Simulation summary

1. MgNa4Se6Si2 (space group C2, No. 5): r²SCAN maximum Pockels coefficient r_max 0.49 pm/V, maximum n³r 5.28 pm/V, max. EO figure of merit n³r/ε_r (ε_r parallel to the field) 0.53 pm/V
2. GeHgSe4Sr (space group Ama2, No. 40): r2SCAN and r2SCAN+rVV10 maximum Pockels coefficient r_max 2.71 pm/V, maximum n³r 62.7 pm/V, max. EO figure of merit n³r/ε_r (ε_r parallel to the field) 4.83 pm/V
3. Al6Ca4O12S (space group I-43m, No. 217): r²SCAN maximum Pockels coefficient r_max 1.04 pm/V, maximum n³r 4.54 pm/V, max. EO figure of merit n³r/ε_r (ε_r parallel to the field) 0.64 pm/V, refractive index 1.636
4. wurtz-stannite Cu2MgS4Si: r²SCAN maximum Pockels coefficient r_max 0.47 pm/V, maximum n³r 7.28 pm/V, max. EO figure of merit n³r/ε_r (ε_r parallel to the field) 0.88 pm/V
5. Y11Nb3O24 (space group P1): r²SCAN maximum Pockels coefficient r_max 5.21 pm/V, maximum n³r 44.8 pm/V, max. EO figure of merit n³r/ε_r (ε_r parallel to the field) 1.88 pm/V
6. Cu3S2Se2Ta (space group Cmm2, No. 35): r²SCAN maximum Pockels coefficient r_max 0.88 pm/V, maximum n³r 13.8 pm/V, max. EO figure of merit n³r/ε_r (ε_r parallel to the field) 2.12 pm/V
7. RbCu2VS4 (space group Ama2): r²SCAN maximum Pockels coefficient r_max 1.72 pm/V, maximum n³r 23.5 pm/V, max. EO figure of merit n³r/ε_r (ε_r parallel to the field) 2.91 pm/V
8. half-Heusler CoGeV: r²SCAN maximum Pockels coefficient r_max 2.03 pm/V, maximum n³r 253 pm/V, max. EO figure of merit n³r/ε_r (ε_r parallel to the field) 6.32 pm/V, refractive index 4.994
9. RuSbTa (space group F-43m, No. 216): r²SCAN maximum Pockels coefficient r_max 1.77 pm/V, maximum n³r 131 pm/V, max. EO figure of merit n³r/ε_r (ε_r parallel to the field) 4.41 pm/V, refractive index 4.199
10. GaLaSe2 (space group Cm, No. 8): r2SCAN and r2SCAN+rVV10 maximum Pockels coefficient r_max 5.82 pm/V, maximum n³r 200 pm/V, max. EO figure of merit n³r/ε_r (ε_r parallel to the field) 11.5 pm/V
11. ν-samarium borate: r²SCAN maximum Pockels coefficient r_max 0.00 pm/V, maximum n³r 0.00 pm/V, max. EO figure of merit n³r/ε_r (ε_r parallel to the field) 0.00 pm/V
12. germanium(IV) nitride (space group I-43d, No. 220): r²SCAN maximum Pockels coefficient r_max 1.23 pm/V, maximum n³r 15.1 pm/V, max. EO figure of merit n³r/ε_r (ε_r parallel to the field) 1.36 pm/V, refractive index 2.303; vs experiment: Ge3N4 (Fd-3m): refractive index 2.4 (Brillouin scattering combined with laser ultrasonics)